compound, space group, system, theory, remark, result, experiment
strontium titanium hafnium oxide (SrTi₂HfO₆), Imm2, -, GGA-PBEsol, -, D_calc 6.571 g/cm³; average nearest-neighbor distance 2.023 Å; cell length a 5.665 Å; unit-cell parameter b 7.594 Å; cell parameter along the c axis 5.379 Å; mean Ti-site bond distance (CN = 6) 2.027 Å, -
A-type yttrium sesquioxide, P-3m1, -, GGA-PBEsol, -, total (electronic + ionic) dielectric constant 19, Y2O3 (Ia-3): static permittivity = 15 (gate dielectric)
NOTa, C2/m, -0.8% biaxial strain in the (001) plane, PET-OMAD-S (machine-learned potential), -, energy relative to the unstrained structure 2.578 meV/atom; average in-plane stress (σxx + σyy)/2 (tensile > 0) -3.903 GPa, -
zinc-blende SiSn, -, -, GGA-PBEsol, -, relative total energy (P-3m1 phase taken as zero) -83.48 meV/atom, -
indium scandium oxide (InScO₃), P6₃/mmc, -, GGA-PBEsol, -, calculated Eg 2.4 eV, -
tungsten molybdenum oxide (WMoO₆), P4mm, -, GGA-PBE, -, cell length a 5.331 Å; cell parameter along the c axis 4.066 Å; D_calc 5.400 g/cm³; average nearest-neighbor distance 1.821 Å; maximum first-shell bond length around oxygen 1.913 Å, -
WN (tungsten mononitride), P6₃/mmc, +1.5% biaxial strain in the (0001) plane, GGA-PBEsol, -, density of states within about 0.2 eV of the Fermi energy 0.319 states/eV per atom; energy relative to the unstrained structure 10.84 meV/atom; average in-plane stress (σxx + σyy)/2 (tensile > 0) 11.40 GPa, -
YCrO₃ (yttrium orthochromite), R-3c, -0.5% biaxial strain in the (0001) plane, r2SCAN meta-GGA, -, magnetic moment 0.0 μB per atom, -
potassium lithium niobium oxide (KLiNb₂O₆), R3m, "+1.6% biaxial strain in the (0001) plane, other dimensions held", r2SCAN meta-GGA, -, electron band mass 1.84 m0, -
BiGe₂S₅Sb, R3m, +1.6% uniaxial strain along [0001], rev-vdW-DF2, -, energy relative to the unstrained structure 0.532 meV/atom; uniaxial stress σ (positive in tension) 0.519 GPa, -
cesium gold sulfide (Cs₄Au₆S₅), P31m, "+1.5% uniaxial strain along [0001], other dimensions held", r2SCAN meta-GGA, without LO-TO splitting, highest-frequency Γ mode without LO–TO splitting 349 cm-1, -
hafnium tantalum carbide (HfTaC₂), P4/mmm, -, GGA-PBE, -, D_calc 13.48 g/cm³; average nearest-neighbor distance 2.270 Å; cell length a 3.225 Å; cell parameter along the c axis 4.539 Å; mean Hf-site bond distance (CN = 6) 2.277 Å, "Ta0.5Hf0.5C (alloy, rock salt, Fm-3m): density = 13.6 g/cm³ (X-ray diffraction)"
Ga5ScN6, Cm, -, PET-MAD-S 1.6 (machine-learned potential), -, bulk modulus 177 GPa, -
MgZn2O3, P3m1, P3m1 order with 17% unlike pairs, MACE-MPA-0 (machine-learned potential), -, formation enthalpy -2.0 eV/atom, -
zirconium tungsten oxide (ZrWO₅), I4mm, at 7.5 GPa, DFT-LDA, -, electron band mass 0.41 m0, -
BaO₆SnSrTi, I-4, -, GGA-PBEsol, -, cell volume per atom 13 Å^3/atom, -
sodium nickel fluoride (Na₂NiF₄), Pbam, -, PBE+U, -, formation enthalpy -2.7 eV/atom, -
titanium chromium molybdenum nitride (TiCr₂MoN₄), Pmm2, -, PW91, -, density of states within about 0.2 eV of the Fermi energy 0.466 states/eV per atom, -
strontium manganese oxide (Sr₃MnO₅), I4/mcm, -, PBE+U, -, largest on-site spin moment 2.870 Bohr magnetons, -
CaTe (calcium monotelluride), Pm-3m, -, GGA-PBEsol, -, D_calc 4.834 g/cm³; average nearest-neighbor distance 3.344 Å; cell length a 3.862 Å; closest interatomic contact involving calcium 3.344 Å, "CaTe (B1, Fm-3m): density = 4.33 g/cm³"
Ti5Nb5Ge6, Amm2, +1.2% uniaxial strain along [100], GGA-PBEsol, -, maximum first-shell bond length around germanium 3.184 Å; average lateral strain -0.200 %, -
indium aluminum antimonide (In₂AlSb₃), I-4m2, +1% biaxial strain in the (001) plane, r2SCAN meta-GGA, -, lowest ω_opt(Γ) (< 0 if imaginary) 42.54 cm-1, -
B2 RuSc, Pm-3m, +2% biaxial strain in the (111) plane, PET-OMAD-S (machine-learned potential), -, cell volume per atom 16 Å^3/atom, unstrained RuSc (Pm-3m): volume = 16.43 Å³/atom (diffraction)
C₂Ge₃Pb₅, I-4m2, -, PET-OMAD-S (machine-learned potential), -, bulk modulus 53 GPa, -